DFT results

We ran r2SCAN meta-GGA on Rb2NiAuO4 [Amm2] and found that its bulk modulus is 35 GPa.
When beta-V₂O₅ is calculated with r2SCAN+D4, the net magnetic moment is 0.0 μB per atom.
We ran r2SCAN meta-GGA on Co₂P [P6̄] and found that its net magnetic moment is 0.0 μB per atom.
When BaSi₆ON₈ [Imm2] is calculated with r2SCAN meta-GGA, the volume is 12 Å³ per atom.
When Ag₂Ga₂Se₃S [C2] is calculated with HSE06 hybrid DFT, the calculated band gap is 1.6 eV.
We ran r2SCAN+U+rVV10 on Magnéli phase V₄O₇ and found that its shear modulus is 92 GPa and its Young's modulus is 243 GPa.
When InSb-I is calculated with DFT-LDA, the density is 5.86 g/cm³, the energy above competing phases is -83 meV/atom and the states at Fermi level is 0.00 per eV per atom. Experiment gives it a density of 5.7751 g/cm³ (zincblende, 300 K).
When a (001)-oriented KSn₃As₃ surface [Pnma] is calculated with r2SCAN meta-GGA, the adsorption energy of whole CO2 in r2SCAN is -0.25 eV.
When Mn₃CoSi₄ [R3] (compare: elements) is calculated with RPBE, the band gap in RPBE is 0.00 eV.
When spinel Y₂CdSe₄ [Fd3̄m] is calculated with HSE06 hybrid DFT, the calculated band gap is 1.5 eV.
When scheelite-type YAsO₄ is calculated with r2SCAN meta-GGA, the volume is 12 Å³ per atom. As measured, YAsO4 (I41/amd) has a volume of 12.40 Å³/atom (diffraction).
When Ba₃Bi₂O₈ [R3̄m] is calculated with derived from a search for surface states (r2SCAN) (remark: may differ on a face or cut of like energy; the crystal distorts in a learned potential), the share of the crystal's semilocal gap that the face keeps is 79 %.
We ran r2SCAN meta-GGA on Ti₄ZnAl₁₁ [P4/mmm] and found that its calculated band gap is 0.0 eV.
When ordered Ta₀.₇₅Nb₀.₂₅ [P4/mmm] is calculated with r2SCAN meta-GGA, the bulk modulus is 196 GPa.
We ran r2SCAN meta-GGA on SrTi(PO₄)₂ [C2/c] and found that its formation energy is -3.0 eV per atom.
We ran r2SCAN+U on a (101̄)-oriented Y₁₆Mo₁₅O₄₈Te surface [P1̄] and found that its surface energy is 1.4 J/m².